Calculated properties

| formula | space group | expt. | theory | result |
|---|---|---|---|---|
| antiperovskite Sc3InC | Pm-3m | a = 4.54 Å (powder) | PBEsol | density 4.761 g/cm³; mean distance to the nearest neighbour 2.438 Å; lattice constant a 4.502 Å; mean distance from the C site to its 6 nearest neighbours 2.251 Å |
| TaWC | P3m1, #156 | - | PBEsol | density 16.14 g/cm³; mean distance to the nearest neighbour 2.133 Å; lattice constant a 3.073 Å; lattice constant c 4.741 Å; mean distance from the W site to its 3 nearest neighbours 2.118 Å |